Simulation summary

Q: What does r²SCAN+rVV10 give for Fm-3m NiSi2(111) on I41/amd YSi2(103)?
A: The work of separation (WoS) is 2.04 J/m2, the shortest interatomic distance across the interface is 2.30 Å and the contact potential difference is 0.341 eV.

Q: What does r²SCAN+rVV10 give for Pt(111) on MgO(001) (rock salt structure)?
A: The interfacial separation is 2.54 Å.

Q: What does r²SCAN+rVV10 with HSE06 band edges give for YPO₄(100) covered by CaSO₄(001), coincidence cell 2?
A: The valence band lineup (CaSO₄ measured from YPO₄) is 0.289 eV and the conduction band lineup (CaSO₄ measured from YPO₄) is 0.635 eV.

Q: What does r2SCAN meta-GGA give for B₃Ni₄Ta₄(101̄0) (space group P6̄m2, #187) (no spin)?
A: The surface energy is 2.48 J/m2.

Q: What does r2SCAN meta-GGA give for baddeleyite-type hafnia?
A: The bulk modulus B0 is 207 GPa.
Experiment gives HfO2 (P21/c) a bulk modulus of 195 GPa (X-ray diffraction under pressure).

Q: What does r²SCAN+rVV10 with HSE06 band edges give for TiO₂(112) (I4₁/amd) covered by LiF(100)?
A: The valence band lineup (LiF measured from TiO₂) is -1.94 eV and the conduction band lineup (LiF measured from TiO₂) is 6.32 eV.

Task: estimate the r²SCAN+rVV10 result for K(110) on ZrO2(−111) (baddeleyite structure) (remark: this method failed a lab check: a work of adhesion's change between two substrates).
Answer: interfacial cleavage energy 0.490 J/m2, interfacial work of adhesion (bounded above by 2γ of the metal) 0.265 J/m2 and wetting angle 0 °

Task: estimate the r²SCAN+rVV10 with HSE06 band edges result for cubic CsPbBr₃(100) covered by BaSnO₃(100).
Answer: valence band lineup (BaSnO₃ measured from CsPbBr₃) -2.96 eV and conduction band lineup (BaSnO₃ measured from CsPbBr₃) -1.40 eV